Simulation summary

formula & symmetry & case & measured & theory & volume [Å³/atom] \\
\hline
PbSeO4 & I41/a & - & PbSeO4 (Pnma): volume 14.37 Å³/atom (diffraction) & r2SCAN meta-GGA & 14.4 \\
LaSrBr5 & P21/c & - & - & r2SCAN meta-GGA & 32.0 \\
Zn3RuS8 & R-3 & - & - & r2SCAN meta-GGA & 16.8 \\
CrAuGeS4 & P2/m & - & - & r2SCAN meta-GGA & 21.5 \\
Ge2MoSe2F4 & P-6m2 & - & - & rev-vdW-DF2 & 18.3 \\
AlBaSi & P213 & - & - & r2SCAN meta-GGA & 28.1 \\
ZnNaGe & P63/mmc & - & - & r2SCAN meta-GGA & 19.4 \\
Cr2AgLi3O8 & P-4 & spin polarization neglected & - & r2SCAN meta-GGA & 13.3 \\
Zr4C3O & R-3m & - & - & r2SCAN meta-GGA & 12.9 \\
FeY2H6 & Fm-3m & - & - & r2SCAN meta-GGA & 9.2 \\
Ir2ScGdH4 & Amm2 & - & - & r2SCAN meta-GGA & 11.5 \\
Cd3Th & P63/mmc & - & - & r2SCAN meta-GGA & 24.8 \\